Cs$_{2}$SeF$_{2}$Br$_{4}$ in I4/mmm / GGA-PBEsol / volume per atom 31.7 A^3/atom
SSe2 in P41212 / OFR2 / volume per atom 25.7 A^3/atom
PdCoO$_{2}$ delafossite / HISS / volume per atom 10.1 A^3/atom
Be$_{2}$Al$_{2}$Si$_{2}$P$_{5}$N in P1 / PET-OMat-S+D3(BJ) (machine-learned potential) / volume per atom 15.6 A^3/atom
Ga$_{3}$AlPAs$_{3}$ in Amm2, under biaxial strain of +0.75% in the (001) plane / PET-OMAD-S+D3(BJ) (machine-learned potential) / volume per atom 21.6 A^3/atom
Sc$_{2}$In$_{2}$S in R$\bar{3}$m / vdW-DF2 / volume per atom 24.7 A^3/atom
KCl2F in P4/mmm / GGA-PBEsol / volume per atom 24.1 A^3/atom
ZrSe in P6$_{3}$mc / rev-vdW-DF2 / volume per atom 23.6 A^3/atom
Ca$_{3}$La$_{2}$ in R$\bar{3}$m, under 6 GPa / PET-OMat-S (machine-learned potential) / volume per atom 32.3 A^3/atom
MgCd3Se2S2 in Cmm2 / r²SCAN+D3(BJ)-ATM / volume per atom 26.0 A^3/atom
zinc molybdate in I4$_{1}$/a, under 12 GPa / PBEsol+U (remark: doubtful: it relaxed to a cell whose proportions differ from the given one's by over 8%) / volume per atom 9.3 A^3/atom; vs experiment: ZnMoO4 (P-1) at ambient pressure: volume 14.27 Å³/atom (diffraction)
IrAsTe in Pca2$_{1}$ / GGA-PBEsol / volume per atom 19.6 A^3/atom
CaLa$_{2}$Ru in P4/mmm / r²SCAN / volume per atom 32.5 A^3/atom
TaW in Cmme / PET-OMAD-S (machine-learned potential) / volume per atom 16.6 A^3/atom
Rb2KI3 in P-3m1 / GGA-PBEsol / volume per atom 46.7 A^3/atom
Cu3As in Pm-3m / SCAN / volume per atom 22.6 A^3/atom; vs experiment: Cu3As (P-3c1): volume 13.48 Å³/atom (diffraction)
NaAgCdGeSe$_{4}$ in I$\bar{4}$ / PET-MAD-S 1.6 (machine-learned potential) / volume per atom 27.3 A^3/atom
NbNiCuAl in P$\bar{6}$m2 / r²SCAN / volume per atom 13.8 A^3/atom
SnTi3S8 in C2/m / HSE06+D3(BJ) / volume per atom 19.0 A^3/atom
In$_{3}$GaPAs$_{3}$ in P3m1 / optB88-vdW / volume per atom 27.6 A^3/atom
MgSc$_{2}$Cd in P4/mmm / LDA / volume per atom 20.8 A^3/atom
AuIn$_{3}$As$_{2}$Te$_{2}$ in P$\bar{4}$m2 / r²SCAN+D4+SOC / volume per atom 30.5 A^3/atom
Sc$_{3}$Al$_{4}$Ge$_{2}$ in P$\bar{6}$2m / r²SCAN / volume per atom 17.9 A^3/atom
KLaTe$_{2}$ in R$\bar{3}$m / optB88-vdW / volume per atom 38.9 A^3/atom; vs experiment: volume 38.36 Å³/atom (diffraction)
Mn$_{2}$CuMoO$_{6}$ in R3 / MACE-MPA-0 (machine-learned potential) / volume per atom 12.3 A^3/atom
ZrVAg in P4/nmm, under 5 GPa / r²SCAN / volume per atom 17.1 A^3/atom
BaMgZrSe$_{4}$ in P4/nbm / HSE / volume per atom 32.6 A^3/atom
Y$_{5}$ScN$_{4}$ in C2/m / PET-OMat-S (machine-learned potential) / volume per atom 17.7 A^3/atom
Si$_{2}$Ge$_{3}$C in Imm2, under biaxial strain of -0.5% in the (001) plane / GGA-PBEsol / volume per atom 17.7 A^3/atom
Sc3InN4 in I4/mmm / PET-OMAD-S (machine-learned potential) / volume per atom 11.5 A^3/atom
Sc$_{4}$CS$_{2}$ in Cmmm / GGA-PBEsol / volume per atom 17.9 A^3/atom
BeCu$_{2}$SnS$_{4}$ in I$\bar{4}$ / SevenNet-0 (machine-learned potential) / volume per atom 18.7 A^3/atom